| Crystal | Symmetry | System | Theory | Remark | Computed minimum direct energy gap [eV] | expt. |
|---|---|---|---|---|---|---|
| InSc2Y2N5 | I4/mmm | - | GGA-PBE | - | 0.328 | - |
| Sb2O5 (antimonic oxide) | P21/c | under 10 GPa pressure | r²SCAN+rVV10 | - | 1.436 | - |
| Cs4HFCl2 | Cmmm | - | GGA-PBE | - | 3.629 | - |
| GaIn2P2Sb | Imm2 | - | SCAN | - | 0.546 | - |
| Nb2O5 (diniobium pentoxide) | Pbam | - | GGA-PBE | - | 2.550 | Nb2O5 (orthorhombic T-phase, Pbam): band gap 3.42 eV (powder, UV-vis spectroscopy) |
| CaMgSi (calcium magnesium silicide) | Pnma | (001) plane strained biaxially by -2.25%, remaining dimensions unchanged | HSE | doubtful: the step to a band edge, which was taken from another method's bands, may not hold here | 0.312 | unstrained CaMgSi (Pnma): band gap 0.26 eV (photoemission) |
| matlockite-type BaFCl | P4/nmm | - | DFT-LDA | - | 5.072 | - |
| wurtzite AlSb | P63mc | +1% biaxial strain in the (11-20) plane | GW (G₀W₀@PBEsol) | - | 1.459 | unstrained AlSb (zincblende, F-43m): smallest direct gap 2.39 eV (at zone centre, extrapolated to 0 K) |
| AlN (aluminium nitride) | - | uniaxial [0001] strain of -1% | GW (G₀W₀@PBEsol) | doubtful: the result may have an error that comes from the set-up or the analysis | 5.921 | unstrained AlN (P63mc): band gap 6.02 eV |
| Ge2PBr | - | freestanding sheet | HSE | - | 1.844 | - |
| HfZrGe2O8 | P-4m2 | - | LAK | - | 4.122 | - |
| Ga2In2P3As | Pm | - | GW (G₀W₀@PBE) | - | 1.262 | - |